r2SCAN meta-GGA run on gallium zirconium oxide (Ga2ZrO5) [Cmcm] finished: mean atomic volume = 12.1 Å3/atom
r2SCAN meta-GGA run on Pd-Al compound Pd3Al [Pm-3m] finished: mean atomic volume = 14.5 Å3/atom
r2SCAN meta-GGA run on Nb-Ir-Au compound NbIr3Au2 [P-3m1] finished: mean atomic volume = 15.7 Å3/atom
HSE06+D3 run on Mg5SeS4 [I4/mmm] finished: mean atomic volume = 17.3 Å3/atom
r²SCAN+rVV10 run on RbTaNb2O8 [Cmc21] finished: mean atomic volume = 15.5 Å3/atom
r2SCAN meta-GGA run on gadolinium manganese tantalum oxide (Gd8MnTa7O32) [C2] finished: mean atomic volume = 12.5 Å3/atom
HSE06 hybrid DFT run on silver zinc fluoride (AgZnF3) [Pnma] finished: mean atomic volume = 12.8 Å3/atom; vs experiment: AgZnF3 (Pm-3m): volume 11.77 Å³/atom (diffraction)
r²SCAN+rVV10 run on Cs-Hf-In-Bi compound CsHf12In3Bi3 [R-3m] finished: mean atomic volume = 24.8 Å3/atom
r2SCAN meta-GGA run on platinum aluminum oxide (PtAlO4) [Cmmm] finished: mean atomic volume = 9.9 Å3/atom
r²SCAN+rVV10 run on Ta2CS2 [P3m1] finished: mean atomic volume = 15.8 Å3/atom
r²SCAN+U run on Ni2Al2O2(AsO3)(AsO4) [P-1] finished: mean atomic volume = 11.1 Å3/atom
r²SCAN+rVV10 run on CsCuSiS3 [C2/m] finished: mean atomic volume = 26.8 Å3/atom
r2SCAN meta-GGA run on scandium titanium carbide (Sc3TiC2) [P-3m1] finished: mean atomic volume = 16.4 Å3/atom
r²SCAN+U run on Cu5ZnGe5O14(CO4) [P1] finished: mean atomic volume = 16.2 Å3/atom
r2SCAN meta-GGA run on Ta2O5 [I4/mmm] finished: mean atomic volume = 14.2 Å3/atom; vs experiment: Ta2O5 (Pmmm): volume 12.73 Å³/atom (diffraction)
r²SCAN+rVV10 run on Ti2WO7 [P21/m] finished: mean atomic volume = 12.2 Å3/atom